First-principles data

According to r²SCAN, Ni3CoSi8 in No. 65 has an atomic volume of 12.8 Å^3/atom. According to LDA, Bi2GaIn in No. 156 has an atomic volume of 33.6 Å^3/atom. At the PBEsol level, potassium aluminate in No. 164 shows an atomic volume of 11.2 Å^3/atom. Measurements on KAlO2 (Pbca) find a volume of 14.35 Å³/atom (300 K, diffraction). At the HSE06+D3 level, Ga3InTe3S in No. 156 (+1% biaxial strain in the (0001) plane) shows an atomic volume of 30.4 Å^3/atom. According to r²SCAN, monoclinic BiBa2SbO6 (+2% uniaxial strain along [100]) has an atomic volume of 15.9 Å^3/atom. In the lab, unstrained BiBa2SbO6 (C2/m) shows a volume of 15.54 Å³/atom (diffraction). According to PBEsol, NbHf3CN3 in No. 71 has an atomic volume of 11.4 Å^3/atom. At the r2SCAN+rVV10 level, InZr4MgC2 in No. 187 shows an atomic volume of 18.6 Å^3/atom. According to AM05, NbScC2 in No. 166 has an atomic volume of 11.5 Å^3/atom. According to SevenNet-0 (machine-learned potential), RhV in No. 65 (+4.5% biaxial strain in the (100) plane) has an atomic volume of 14.2 Å^3/atom. Experiment gives unstrained RhV (P4/mmm) a volume of 13.58 Å³/atom (diffraction). At the PBEsol level, AuNi5 in Cmmm shows an atomic volume of 11.5 Å^3/atom. At the r²SCAN level, Al3InP4 in No. 156 shows an atomic volume of 21.8 Å^3/atom. According to r²SCAN, Cd2PbSeTe2 in No. 8 (-0.75% uniaxial strain along [010]) has an atomic volume of 36.3 Å^3/atom. At the PBEsol level, HgAg2GeTe4 in No. 82 (-0.75% biaxial strain in the (001) plane) shows an atomic volume of 31.2 Å^3/atom. According to MS2, hexagonal zirconium monoxide has an atomic volume of 12.8 Å^3/atom. As measured, ZrO (Fm-3m) has a volume of 12.33 Å³/atom (diffraction). According to r²SCAN, RbKCdS2 in I-4m2 has an atomic volume of 30.8 Å^3/atom. At the PBEsol level, PtRhGe in No. 216 shows an atomic volume of 15.7 Å^3/atom. At the LDA level, Zr3Zn2O8 in No. 12 shows an atomic volume of 12.3 Å^3/atom. According to PBEsol, ZrNbGe in I4/mmm has an atomic volume of 18.1 Å^3/atom. According to HSEsol, MoWTaTi in No. 47 has an atomic volume of 15.9 Å^3/atom. According to MACE-MPA-0 (machine-learned potential), rhombohedral LAO in No. 167 has an atomic volume of 11.2 Å^3/atom. When LaAlO3 (R-3c) is measured, the volume is 11.05 Å³/atom (diffraction). At the r²SCAN level, Ta2Ca3O8 in No. 166 shows an atomic volume of 14.5 Å^3/atom. At the PBEsol level, InCd2Sc3La3Mg3 in No. 44 shows an atomic volume of 25.6 Å^3/atom. At the LDA level, tetragonal silver thiogallate shows an atomic volume of 20.3 Å^3/atom. When AgGaS2 (I-42d) is measured, the volume is 21.15 Å³/atom (diffraction). At the r²SCAN level, Au2KRbSe2 in No. 38 shows an atomic volume of 31.6 Å^3/atom. At the HSEsol+SOC level, Pb5Sn3Rh4 in No. 215 shows an atomic volume of 22.0 Å^3/atom. At the optPBE-vdW level, NiRuTaW in No. 47 shows an atomic volume of 14.8 Å^3/atom. According to r²SCAN, InBSb2 in No. 115 has an atomic volume of 25.9 Å^3/atom. At the PBEsol level, half-Heusler PtMgSb shows an atomic volume of 20.6 Å^3/atom. At the SCAN level, Al2InScN4 in No. 115 shows an atomic volume of 12.5 Å^3/atom. At the r²SCAN level, AlZnLa in No. 44 (-2% biaxial strain in the (001) plane) shows an atomic volume of 22.5 Å^3/atom. According to PBEsol, Al2MgTe4 in No. 82 has an atomic volume of 31.7 Å^3/atom. At the vdW-DF3-opt2 level, sodium hexafluorozirconate in No. 162 shows an atomic volume of 14.1 Å^3/atom. In experiments on Na2ZrF6 (P21/c), the volume is 13.34 Å³/atom (diffraction).